{"formula": "BaAl2SnO6", "sg": "R32", "xc": "SevenNet-0 (machine-learned potential)", "volume [Å³/atom]": 11.5}
{"formula": "KLaHf2O6", "sg": "Amm2", "xc": "PBEsol", "mean electron mass [m_e]": 0.62}
{"formula": "GeGa2Te4", "sg": "I-4m2, #119", "xc": "PBEsol", "energy of formation [eV/atom]": -0.09}
{"formula": "Au5Cu3Sn8", "sg": "P2/m", "xc": "PBEsol", "lattice constant a [Å]": 7.460, "lattice constant b [Å]": 4.214, "lattice constant c [Å]": 10.63, "density [g/cm³]": 10.56, "mean distance to the nearest neighbour [Å]": 2.684, "β of the conventional cell [°]": 90.25}
{"formula": "ordered Ga0.2Al0.8Sb", "sg": "Imm2, #44", "case": "+1% [010] uniaxial strain", "xc": "PBEsol", "mean electron mass [m_e]": 0.17}
{"formula": "RbAu5", "sg": "P6/mmm", "xc": "PET-OMat-S (machine-learned potential)", "volume [Å³/atom]": 22.8, "expt.": "volume 21.29 Å³/atom (diffraction)"}
{"formula": "Fe5Si3", "sg": "P63/mcm", "case": "-1% biaxial strain in the (0001) plane", "xc": "PBE", "lattice constant a [Å]": 6.636, "lattice constant c [Å]": 4.706, "density [g/cm³]": 6.725, "mean distance to the nearest neighbour [Å]": 2.307, "shortest distance from Fe to its first shell of neighbours [Å]": 2.292, "longest distance from Fe to its first shell of neighbours [Å]": 2.842, "expt.": "unstrained Fe5Si3 (D8_8 type, P63/mcm): a = 6.75, c = 4.72 Å; unstrained Fe5Si3 (Mn5Si3 type, P63/mcm): density 6.46 g/cm³"}
{"formula": "Pt2Ir2GeSi3", "sg": "Pm", "xc": "PBEsol", "energy of formation [eV/atom]": -0.66}
{"formula": "SrCd2As2", "sg": "P-3m1, #164", "case": "+3% [1-100] uniaxial strain", "xc": "revTPSS", "calculated smallest direct gap [eV]": 0.224}
{"formula": "LiAgGeO3", "sg": "Pmm2, #25", "xc": "PBE0@PBE", "calculated band gap [eV]": 2.66}
{"formula": "In2AlPSb2", "sg": "P3m1", "xc": "PET-OMAD-S (machine-learned potential)", "lowest optical phonon at the zone centre (negative if imaginary) [cm⁻¹]": 37.29}
{"formula": "TeSMo2O12", "sg": "I4mm, #107", "xc": "PET-OMAD-S (machine-learned potential)", "volume [Å³/atom]": 14.9}
{"formula": "ordered Ga0.75Al0.25N", "sg": "Pm, #6", "case": "(001) in-plane biaxial strain of -1%", "xc": "GLLB-SC", "calculated band gap [eV]": 4.02, "expt.": "Ga0.75Al0.25N (alloy, P63mc): band gap 3.95 eV (film, 106 nm, 300 K, spectroscopic ellipsometry)"}
{"formula": "rock-salt nickel monoxide", "case": "(001) in-plane biaxial strain of -1.5%", "xc": "rev-vdW-DF2", "remark": "not the ground state", "calculated band gap [eV]": 0.00, "expt.": "unstrained NiO (rock salt, Fm-3m): band gap 3.7 eV"}
{"formula": "YScP2", "sg": "P4/mmm, #123", "xc": "MACE-MPA-0 (machine-learned potential)", "elastic constant C44 [GPa]": 50.18}
{"formula": "In2GaBi3", "sg": "P3m1, #156", "xc": "PET-OMAD-S (machine-learned potential)", "energy of formation [eV/atom]": 0.06}
{"formula": "Ta4MoC5", "sg": "R-3m, #166", "case": "+1.5% biaxial (10-10) strain at constant perpendicular cell length", "xc": "PBEsol", "mean distance to the nearest neighbour [Å]": 2.216, "shortest distance from Ta to its first shell of neighbours [Å]": 2.213, "longest distance from Ta to its first shell of neighbours [Å]": 2.250}
{"formula": "platinum ditelluride", "case": "two-dimensional crystal", "xc": "r2SCAN", "remark": "without LO-TO splitting", "top optical phonon [cm-1]": 182}
{"formula": "hexagonal Fe2Ge", "xc": "MACE-MPA-0 (machine-learned potential)", "energy of formation [eV/atom]": -0.04}
{"formula": "TiSiC2", "sg": "P6_3mc, #186", "case": "under an applied pressure of 4 GPa", "xc": "PBE", "lowest optical phonon at the zone centre (negative if imaginary) [cm⁻¹]": 100.5}
{"formula": "DyCeFe2Si2", "sg": "P4mm, #99", "xc": "PBEsol", "lattice constant a [Å]": 3.996, "lattice constant c [Å]": 6.441, "density [g/cm³]": 7.597, "mean distance to the nearest neighbour [Å]": 2.489, "shortest distance from Si to its first shell of neighbours [Å]": 2.302, "longest distance from Si to its first shell of neighbours [Å]": 2.318}
{"formula": "GaY3N4", "sg": "P-43m, #215", "xc": "PET-OMat-S (machine-learned potential)", "shear modulus (Hill average) [GPa]": 32.39, "Young's modulus (Hill average) [GPa]": 88.47, "elastic constant C11 [GPa]": 137.2, "elastic constant C12 [GPa]": 96.14, "elastic constant C44 [GPa]": 43.98, "Poisson's ratio (Hill average)": 0.366}
{"formula": "ordered W0.5Mo0.5Si2", "sg": "Cmmm, #65", "xc": "LAK", "remark": "doubtful: it includes the strain energy of another functional's geometry", "energy of formation [eV/atom]": -0.30}
{"formula": "ordered Li4Si0.5Ge0.5O4", "sg": "Amm2, #38", "case": "-1.6% [010] uniaxial strain", "xc": "PBEsol", "lattice constant a [Å]": 5.989, "lattice constant b [Å]": 7.545, "lattice constant c [Å]": 7.334, "density [g/cm³]": 2.848, "mean distance to the nearest neighbour [Å]": 1.804, "shortest distance from Si to its first shell of neighbours [Å]": 1.646}